DFT results

- AgAlTeSe [I212121]: DD-RSH-CAM with spin-orbit coupling theoretical band gap 2.32 eV
- Cd2SnO4 [Pbam]: DD-RSH-CAM with spin-orbit coupling theoretical band gap 2.96 eV
- Sr2CaWO6 [Pmmn]: HSE06 theoretical band gap 4.32 eV [experiment: Sr2CaWO6 (P21/c): optical gap 3.6 eV (at room temperature, from the onset of optical absorption)]
- Ba5Sb2O2 [C2/m]: HSE06 theoretical band gap 0.41 eV
- BaPb2H2(CO3)2 [R-3m]: r2SCAN+rVV10 theoretical band gap 3.73 eV
- Ca5Si2O8(SO4) [Pnma]: r2SCAN theoretical band gap 5.12 eV
- hexagonal perovskite Ba3MgO9Sb2: DD-r2SCANH with spin-orbit coupling theoretical band gap 6.23 eV
- calcium digermanide [P-3m1]: r2SCAN+rVV10 theoretical band gap 0.00 eV
- LiTlZn14Ti16O48 [R3]: HSEsol theoretical band gap 4.36 eV
- KSmF4 [Pnma]: GW (G0W0@r2SCAN) (remark: 4f levels left out) theoretical band gap 11.56 eV
- CaF6Sr2 [P-3m1]: HSE06 theoretical band gap 9.02 eV
- Rb2Se3Zr [C2/c]: HSE06 theoretical band gap 2.11 eV
- La12Sb3PO28 [C2/m]: r2SCANh theoretical band gap 4.10 eV
- Ca2Ge7O16 [P-4b2]: HSE06 theoretical band gap 5.06 eV [experiment: optical gap 5.5 eV (powder, diffuse reflectance)]
- CsCl-type CdLu [Pm-3m]: r2SCAN theoretical band gap 0.00 eV
- Ga2S2Te [Cc]: HSE06 theoretical band gap 1.34 eV